| formula | space group | system | method | remark | result | experimental value |
|---|---|---|---|---|---|---|
| AgZr2(PO4)3 | R-3c | - | r²SCAN+rVV10 | - | cell volume per atom 14.3 Å³/atom | - |
| CsAgI2 | No. 119 | - | r²SCAN+rVV10 | - | heat of formation -1.03 eV atom⁻¹ | - |
| LaBi2SbO6 | No. 36 | - | DFT (PBEsol) | - | total magnetic moment per atom 0.00 μB/atom | - |
| BaZn2F | No. 129 | - | a learned potential, on a structure that the potential relaxed and DFT didn't | - | mean atomic volume of the structure optimised with a machine-learned potential and not with DFT 22.16 Å³/atom; ΔE_f with both energy and relaxation from an ML potential instead of DFT -1.605 eV atom⁻¹; MLIP energy above competing phases (MLIP-relaxed structure, no DFT relaxation) 111 meV/atom | - |
| TeIBr | Pnma | - | optB86b-vdW | - | ρ 5.28 g/cm^3; energy relative to competing phases 31 meV/atom | - |
| CaBr2 | No. 166 | - | HSE06 hybrid DFT | - | computed minimum direct energy gap 5.85 eV | - |
| CsGa3 | No. 119 | - | G0W0 with spin-orbit coupling | - | computed bandgap 0.48 eV | - |
| LiMgZn3P3 | Cm | - | r²SCAN+rVV10 | without LO-TO splitting | highest-frequency Γ mode without LO–TO splitting 406 cm-1 | - |
| YCuSi | P-6m2 | - | r2SCAN meta-GGA | - | ρ(300 K) 24.5 uOhm cm | - |
| La2Hf3O9 | No. 26 | - | r2SCAN meta-GGA | - | heat of formation -3.78 eV atom⁻¹ | - |
| K2NbOBr5 | No. 44 | - | a switching path (energies and Berry phases in r²SCAN+rVV10) | - | intrinsic coercive field 9.8 MV/cm | - |
| Ba2Pb | No. 62 | - | a learned potential, quasi-harmonic to first order, on a structure that the potential relaxed and DFT didn't | - | average linear thermal expansion coefficient at 300 K (machine-learning potential) 15.1 ppm/°C; Grüneisen parameter γ at 300 K (MLIP) 0.96; thermal pressure coefficient at 300 K from a machine-learning potential 0.91 MPa/K; a-axis CTE at 300 K (MLIP) 18.3 ppm/°C; MLIP-predicted axial thermal expansion coefficient α_b at 300 K 11.0 ppm/°C; α_c (300 K, MLIP) 16.0 ppm/°C | - |
| Cs2MnTe2 | Ibam | - | r²SCAN+rVV10 | - | heat of formation -1.12 eV atom⁻¹ | - |
| La2CoAlO6 | No. 87 | without spin polarization | r²SCAN+U | - | cell volume per atom 10.9 Å³/atom | - |
| Sr2Zn2I | No. 187 | - | r²SCAN+rVV10 | - | ρ 4.69 g/cm^3; cohesive energy per atom 2.54 eV atom⁻¹ | - |
| CsHgScI6 | No. 10 | - | rev-vdW-DF2 | - | heat of formation -0.89 eV atom⁻¹ | - |
| monoclinic MoO2 | P21/c | - | r2SCAN meta-GGA | - | cell volume per atom 10.9 Å³/atom | volume 10.96 Å³/atom (diffraction) |
| αII-VO(PO4) | - | - | r2SCAN meta-GGA | - | ε_∞ (r2SCAN) 4.43 | - |
| BaRh2Si2 | I4/mmm | - | DFT (PBEsol) | - | intrinsic (phonon-limited) resistivity along the easy transport direction at 300 K 11.61 uOhm cm; resistivity anisotropy ρ_max/ρ_min 2.10; phonon contribution to the electrical resistivity at 77 K (Ziman formula) 2.71 uOhm cm; temperature coefficient of the phonon-limited resistivity at 300 K 0.38 % per K; τ_Drude(300 K) 23.4 fs; Drude plasma frequency ω_p from PBEsol 3.42 eV | - |
| ReAl4 | No. 229 | - | r2SCAN meta-GGA | - | cell volume per atom 19.4 Å³/atom | - |
| NaAlSiO4 | No. 14 | - | r²SCAN+rVV10 | - | cell volume per atom 13.7 Å³/atom | NaAlSiO4 (P32): volume 13.44 Å³/atom (300 K, diffraction) |
| Lu2Ir2Ge | No. 71 | - | r²SCAN+rVV10 | - | largest principal plasma frequency 6.08 eV; plasma frequency spread Δω_p (max − min) 2.64 eV | - |
| ReAlGe | I4mm | - | r2SCAN meta-GGA | - | cell volume per atom 14.2 Å³/atom | - |
| YSiTe3 | R-3 | temperature: 300 | r²SCAN+rVV10 | - | four-phonon (4ph) share of scattering among the phonons responsible for heat transport at 300 K from the Peierls–Boltzmann equation in r2SCAN 8 %; phonon MFP at 50% of cumulative κ_L at 300 K from the Boltzmann transport equation with r2SCAN 56.9 nm | - |
| PdTe2 | Pa-3 | wavelength: 250, thickness: 10 | DFT (PBEsol) | - | CIELAB b* 7; chroma 7; solar absorptance α_s (flat surface) 35 %; luminous transmittance in daylight (10 nm film) 21 %; hyperbolic bandwidth 0.00 eV; polarization-dependent reflectance difference (250 nm) 0 points | - |
| 3R-MoTe2 | - | - | HSE06 hybrid DFT | - | computed minimum direct energy gap 1.47 eV | MoTe2 (P63/mmc): smallest direct gap 1.03 eV (room-temperature photoluminescence) |
| CsTl7(TeO3)4 | No. 1 | - | r²SCAN+rVV10 | - | cell volume per atom 20.7 Å³/atom | - |
| CdGeTe2 | No. 166 | - | HSE06+D3 | - | ρ 7.10 g/cm^3 | - |
| ThBe2C2 | P-3m1 | - | HSE06+D3 | - | heat of formation -0.13 eV atom⁻¹ | - |
| RbNaBe2(BO3)2 | No. 164 | - | HSE06 hybrid DFT | - | computed minimum direct energy gap 4.86 eV; ρ 2.64 g/cm^3; energy relative to competing phases 124 meV/atom | - |
| Pt2GaRhTe2 | No. 160 | - | r²SCAN+D4 | - | cell volume per atom 21.3 Å³/atom | - |
| YHTe | No. 187 | temperature: 300, carriers: holes, doping: 19 | AMSET in r²SCAN with spin-orbit coupling | - | μ_h (AMSET, 300 K) 350 cm² V⁻¹ s⁻¹; p-type Seebeck coefficient S (10¹⁹ cm⁻³, 300 K, AMSET) 150 uV/K; AMSET power factor S²σ at optimal hole doping at 300 K 9.4 μW/(cm K²) | - |